Calculated properties

compound & symmetry & case & theory & remark & calculated band gap [eV] & experiment \\
\hline
anhydrite (CaSO4) & Cmcm & +0.5% biaxial strain in the (100) plane & HSE06@PBE & - & 8.06 & - \\
Mg2ZnO3 & P-3m1 & - & GGA-PBE & - & 3.40 & - \\
lithium bismuth hafnium oxide LiBiHf2O6 & Fm-3m, #225 & - & GGA-PBEsol & - & 1.00 & - \\
ScAl2N3 & P3m1 & - & r2SCANh & - & 4.11 & - \\
AlBN2 & C2/m & - & HSE & - & 4.13 & - \\
beryllium zinc sulfide BeZnS2 & P3m1, #156 & - & r2SCAN+D3(BJ) & - & 3.59 & - \\
Zn2SiGeN4 & Pc, #7 & - & WC & - & 2.69 & - \\
barium strontium titanium oxide BaSrTi2O6 & Pmm2, #25 & - & HSEsol & - & 3.22 & Ba0.5Sr0.5TiO3 (alloy, Pm-3m): optical gap = 3.96 eV (film) \\
VNiSi & F-43m & - & rSCAN & - & 0.00 & - \\
lead zirconium titanium oxide Pb2ZrTiO6 & P4/mmm, #123 & - & r²SCAN & - & 2.03 & - \\
Ge3SiO8 & C2/m, #12 & -2.4% uniaxial strain along [001], other dimensions held & rev-vdW-DF2 & - & 2.40 & - \\
scandium tantalum phosphide ScTaP2 & P-3m1, #164 & +1% biaxial strain in the (0001) plane & GGA-PBE & - & 0.00 & - \\
Ge2Sb2S5 & Cm & +1% biaxial strain in the (001) plane & GGA-PBEsol & doubtful: the gap is so narrow that the bands may be crossed or inverted & 0.06 & - \\
indium aluminum nitride InAlN2 & I-42d, #122 & +3.6% biaxial strain in the (001) plane, other dimensions held & HSE06@PBE & - & 2.03 & Al0.5In0.5N (alloy, wurtzite, P63mc): optical gap = 2.56 eV (film, sputtered on sapphire, degenerate n-type 10^20-10^21 cm-3, Burstein-Moss shifted) \\
BaSrIrO4 & I4mm & +1.2% biaxial strain in the (001) plane & LDA & - & 0.00 & - \\
Sn4Ge2Se3Te3 & P2/m, #10 & at 4 GPa & rVV10 & - & 0.00 & - \\
intermetallic CoAl2 & Cmmm, #65 & at 10 GPa & LDA & - & 0.00 & - \\
lithium tantalum niobium oxide Li2TaNbO6 & R-3, #148 & -0.5% uniaxial strain along [11-20] & HSE06@PBE & - & 4.82 & - \\
Ge2Y2Te5 & P-3m1, #164 & - & GGA-PBE & - & 0.91 & - \\
chromium copper nitride Cr3CuN & Pm-3m, #221 & - & r²SCAN & - & 0.00 & - \\
Ga3P2Sb & P3m1, #156 & - & LDA+SOC & - & 0.00 & Ga3P2Sb (alloy, F-43m): band gap = 1.65 eV (film) \\
SiO2 & P6222, #180 & - & GGA-PBE & - & 5.60 & SiO2 (phase not stated): band gap = 9.0 eV (indirect) \\
GaAs & F-43m & on the lattice of GaP & GGA-PBE & - & 1.06 & unstrained GaAs (zincblende, F-43m): band gap = 1.43 eV \\
Li4SrSe2Cl2 & P4/mmm & - & r²SCAN & - & 3.38 & - \\